| crystal | symmetry | case | theory | remark | result | measured |
|---|---|---|---|---|---|---|
| SrLa3Al8 | P3m1, No. 156 | - | DFT-r2SCAN | - | E_f -0.45 eV atom⁻¹ | - |
| Cd2ZnO3 | Cc, No. 9 | - | DFT-r2SCAN | - | cell volume per atom 14.6 Å³ per atom | - |
| zinc (Zn) | Fm-3m, No. 225 | - | PET-OMat-S (machine-learned potential) | - | cell volume per atom 15.2 Å³ per atom | Zn (P63/mmc): volume 15.21 Å³/atom (diffraction) |
| V3Mo2 | R-3m, No. 166 | under uniaxial strain of -2.25% in the [0001] direction | PET-OMat-S (machine-learned potential) | - | cell volume per atom 14.3 Å³ per atom | - |
| oxygen (O) | P4_2/mnm, No. 136 | - | HSE06+D3 | - | net magnetic moment μ 1.00 μB/atom | - |
| Ta2PtAl3 | R-3m, No. 166 | - | DFT-r2SCAN | - | E_f -0.68 eV atom⁻¹ | - |
| Au2SiS3 | Cc, No. 9 | - | HISS+SOC | doubtful | average electron effective mass 0.76 m0 | - |
| MnFeInGa | Pmmm, No. 47 | - | DFT-PBEsol | - | average DOS within approximately ±0.2 eV of the Fermi level 0.777 states/eV per atom; mean Fermi velocity ⟨vF⟩ 3.207 10⁵ m/s; spin polarization around the Fermi energy -49.77 %; Voigt–Reuss–Hill shear modulus 61.01 GPa; E_VRH 157.9 GPa; maximum spin magnetic moment on a single atom 2.787 μB | - |
| fcc iridium | - | - | TM | - | cell volume per atom 14.1 Å³ per atom | volume 14.15 Å³/atom (diffraction) |
| Mg2In2O5 | R3m, No. 160 | under uniaxial strain of -1.5% in the [0001] direction | PBEsol+D3(BJ) | - | calculated lowest direct band-gap energy E_dir 1.575 eV | - |
| RbKCaH4 | I4mm, No. 107 | strained +3.6% in shear between [001] and [100] | DFT-HSE06 | - | calculated band-gap energy 4.41 eV | - |
| Ca2SnF8 | C2/m, No. 12 | - | DFT-r2SCAN | - | cell volume per atom 13.8 Å³ per atom | - |
| MnZn3Te4 | P-42m, No. 111 | +0.8% isotropic strain within the (110) plane | PBEsol+DMFT | - | largest persistent d-electron local moment in the paramagnet 4.820 μB; largest unscreened (instantaneous) d-shell local moment 4.839 μB | - |
| In3AlP2Sb2 | Cmm2, No. 35 | - | SCAN | - | calculated band-gap energy 0.27 eV | - |
| Ca3Pb6BiSb2 | C2/m, No. 12 | - | DFT-HSE06 | - | calculated band-gap energy 0.00 eV | - |
| ZrTa3Ge2 | I4mm, No. 107 | - | r²SCAN+SOC | doubtful: it includes the strain energy of another functional's geometry | E_f -0.50 eV atom⁻¹ | - |
| WO3 | Pm-3m | +3.6% biaxial strain in the (111) plane, other dimensions held | DFT-PBEsol | without LO-TO splitting | top zone-centre optical mode 508 1/cm | - |
| KNaLiVSe4 | I-4 | - | r²SCAN-L | - | E_f -1.10 eV atom⁻¹ | - |
| strontium hafnate (SrHfO3) | Cmcm, No. 63 | -1% isotropic strain within the (001) plane | DFT-PBEsol | - | lowest zone-center optical phonon frequency (negative if imaginary) -79.38 1/cm; one-third of the trace of the high-frequency dielectric tensor 4.485; long-wavelength index of refraction (isotropic average) 2.118 | - |
| AgBS2 | I-42d, No. 122 | - | DFT-r2SCAN | - | Voigt–Reuss–Hill shear modulus 24.88 GPa; E_VRH 68.88 GPa; elastic stiffness constant C11 151.5 GPa; elastic stiffness constant C12 81.47 GPa; elastic stiffness constant C13 82.66 GPa; elastic stiffness constant C33 110.5 GPa | - |
| CsCl-type cobalt aluminide | - | - | GW (G0W0@PBEsol) | - | average DOS within approximately ±0.2 eV of the Fermi level 0.409 states/eV per atom; mean Fermi velocity ⟨vF⟩ 2.516 10⁵ m/s | - |
| Ga3AlPAs3 | Pmm2 | - | DFT (LDA) | doubtful: it includes the strain energy of another functional's geometry | E_f -0.37 eV atom⁻¹ | - |
| SrPtP2 | P2/m | on the lattice of SrPtAs2 | PET-OMAD-S (machine-learned potential) | without LO-TO splitting | top zone-centre optical mode 333 1/cm | - |
| Sr2Hf2ZrO8 | C2/m, No. 12 | - | DFT-PBEsol | - | one-third of the trace of the high-frequency dielectric tensor 3.876; long-wavelength index of refraction (isotropic average) 1.969 | - |
| ordered Mg0.5Hg0.5Te | P3m1, No. 156 | - | PET-OMAD-S (machine-learned potential) | - | elastic stiffness constant C44 8.90 GPa; Hill-averaged Poisson ratio 0.370; longitudinal sound speed in the polycrystalline material 2.973 km/s; transverse acoustic velocity vT in polycrystalline form 1.351 km/s; Debye temperature ΘD from the average sound velocity 140.0 K | - |
| BaCuAl3 | I4mm, No. 107 | - | optPBE-vdW | - | average DOS within approximately ±0.2 eV of the Fermi level 0.453 states/eV per atom | - |
| PtAlSi | P4/nmm | - | DFT-HSE06 | - | calculated band-gap energy 0.00 eV | - |
| cesium hexafluoroaurate (CsAuF6) | R-3m, No. 166 | +1% isotropic strain within the (0001) plane | SCAN+rVV10 | - | calculated lowest direct band-gap energy E_dir 2.959 eV | - |
| SrAl3Si | I4mm | - | PET-MAD-S 1.6 (machine-learned potential) | - | E_f -0.28 eV atom⁻¹ | - |
| Na4Au2PSb | Amm2, No. 38 | - | PET-OMat-S (machine-learned potential) | - | lowest zone-center optical phonon frequency (negative if imaginary) 34.92 1/cm | - |
| Pt2Ag5 | C2/m | - | EAM (force field) | - | lowest zone-center optical phonon frequency (negative if imaginary) 78.56 1/cm | - |
| SbN2F5 | Immm | - | rVV10 | - | cell volume per atom 16.8 Å³ per atom | - |